compound, space group, system, experiment, theory, remark, result
tetragonal zirconium dioxide, -, "ε_[110] = +1%, uniaxial", -, GLLB-SC, doubtful, hole mass (harmonic mean over directions) 2.252 m_e
rhombohedral FeRuBi2O6, #146, -1.2% isotropic strain within the (0001) plane, -, MACE-MPA-0 (machine-learned potential), -, volume 12.9 Å³ per atom
orthorhombic CoLuGe3, #65, -, -, DFT (PBE), -, formation energy -0.47 eV per atom
TaNbAl6, C2/m, -, -, r2SCAN meta-GGA, -, shortest distance from Ta to its first shell of neighbours 2.712 Å; longest distance from Ta to its first shell of neighbours 2.866 Å
orthorhombic ZnCd2MgO4, #38, -1.2% isotropic strain within the (001) plane, -, DFT (PBEsol), -, "energy relative to the unstrained cell 1.016 meV/atom; mean in-plane stress, positive in tension -0.849 GPa"
monoclinic PdPtNi2, #12, -1% isotropic strain within the (001) plane, -, WC, -, density of states within about 0.2 eV of the Fermi level 1.464 states/eV per atom; mean Fermi velocity 2.605 10⁵ m/s; spin polarisation near the Fermi level -69.55 %; largest spin moment on one atom 0.780 μB
Ba2PCl, R-3m, +3% biaxial strain in the (10-10) plane, -, DFT (PBEsol), doubtful, static dielectric constant 19.1
tetragonal AlNiCoTi, #99, -, -, MACE-MPA-0 (machine-learned potential), -, formation energy -0.54 eV per atom
monoclinic Al3B5N8, #8, "ε_[100] = -2%, uniaxial", -, GLLB-SC, -, hole mass (harmonic mean over directions) 0.768 m_e
monoclinic NiPd2CoGe4, #6, -, -, DFT-LDA, -, elastic Debye temperature 363.7 K
tetragonal VW2HfN2, #99, -, -, SevenNet-0 (machine-learned potential), -, shear modulus (Hill average) 92.53 GPa; Young's modulus (Hill average) 251.4 GPa; elastic constant C11 394.0 GPa; elastic constant C12 274.8 GPa; elastic constant C13 206.6 GPa; elastic constant C33 506.9 GPa
NiPd3Ge4, Pm, +1.2% biaxial strain in the (001) plane, -, MACE-MPA-0 (machine-learned potential), -, "energy relative to the unstrained cell 1.984 meV/atom; mean in-plane stress, positive in tension 1.654 GPa"
orthorhombic MgH2 (magnesium hydride), #74, relaxed from Imma, -, PET-MAD-S 1.6 (machine-learned potential), -, energy relative to the rutile structure 128.5 meV/atom
TaSe2 (tantalum diselenide), -, atomically thin sheet, -, DFT (PBEsol), -, mean distance to the nearest neighbour 2.585 Å; height between the outermost atoms 3.313 Å; lattice constant a 3.437 Å; mean distance from the Ta site to its 6 nearest neighbours 2.585 Å
rhombohedral FeTiI6, #146, -, -, rVV10, -, largest spin moment on one atom 3.383 μB
Ba3Al2Si2, Immm, +1.5% biaxial strain in the (100) plane, unstrained Ba3Al2Si2 (Immm): volume 29.86 Å³/atom (diffraction), DFT (PBE), -, volume 32.4 Å³ per atom
hexagonal Co2OS, #187, at p = 5 GPa, -, DFT (PBEsol), -, lowest optical phonon at the zone centre (negative if imaginary) 162.6 cm⁻¹
tetragonal RuLaSi, #129, -, volume 20.92 Å³/atom (diffraction), r2SCAN meta-GGA, -, volume 21.6 Å³ per atom
monoclinic SnMgGe2As4, #8, -, -, r2SCAN+rVV10, doubtful, density of states within about 0.2 eV of the Fermi level 0.087 states/eV per atom
AlPSe2Te2, -, "atomically thin sheet, lattice fixed to that of AlVSe2Te2", -, optB88-vdW, -, work function 5.25 eV
trigonal Bi2Mg2Sr, #164, -, -, PBEsol+D3(BJ), -, theoretical band gap 0.44 eV
Zn2TeSe, P3m1, -, -, GLLB-SC, -, mean electron effective mass 0.11 electron masses
Sc2GaAlO6, R3, on the lattice of Sc2InAlO6, -, DFT-LDA, -, theoretical smallest direct gap 4.188 eV
orthorhombic SnMgO2, #74, "ε_[010] = +1%, uniaxial", -, DFT-LDA, -, volume 16.1 Å³ per atom